DFT results

1. SrPbCdO2Br2 (Cm): DFT-HSE06 frequency of the lowest Γ-point optical mode (negative values denote imaginary frequencies) 56.13 cm-1
2. Sn3Hf2S10 (#164), shear strain of +1.8% between the [11-20] and [0001] directions: MACE-MPA-0+D3(BJ) (machine-learned potential) (remark: without LO-TO splitting) highest optical phonon frequency at Γ 351 cm-1
3. Mg2Cd3S3Te2 (R3m), +1.6% uniaxial strain along [11-20]: DFT-r2SCAN (remark: without LO-TO splitting) highest optical phonon frequency at Γ 367 cm-1
4. Al6NP5 (#156): r²SCAN-L calculated E_g 0.93 eV
5. SnVHf (#139): PET-MAD-S 1.6 (machine-learned potential) formation energy -0.24 eV/atom
6. AgAuSb4 (#10): DFT-HSE06 calculated E_g 0.00 eV
7. Zr2Co3Al (R-3m): TPSS density of states within about 0.2 eV of the Fermi energy 0.843 states/eV per atom
8. VCr7 (Pm-3): DFT-PBEsol polycrystalline longitudinal sound velocity 7.393 km/s, transverse elastic wave velocity in the polycrystal 3.809 km/s, elastic Debye temperature θ_D 562.2 K
9. In2Al2P3Sb (Amm2): PET-OMat-S (machine-learned potential) elastic Debye temperature θ_D 317.2 K
10. AlRu3NbTi (#38): MACE-MPA-0 (machine-learned potential) modulus of rigidity (Hill average) 113.5 GPa, Young's modulus (Voigt–Reuss–Hill average) 295.7 GPa, ν (Hill average) 0.302, polycrystalline longitudinal sound velocity 6.733 km/s, transverse elastic wave velocity in the polycrystal 3.585 km/s, elastic Debye temperature θ_D 486.2 K
11. ZnS (P3m1), -1.5% biaxial strain in the (10-10) plane: DFT-HSE06 mean atomic volume 19.6 A^3/atom; vs expt.: unstrained ZnS (16-layer polytype, P63mc): volume = 19.78 Å³/atom (diffraction)
12. Ga7N2P2As3 (R3m), -0.75% biaxial strain in the (0001) plane: GFN1-xTB (tight binding) mean atomic volume 20.1 A^3/atom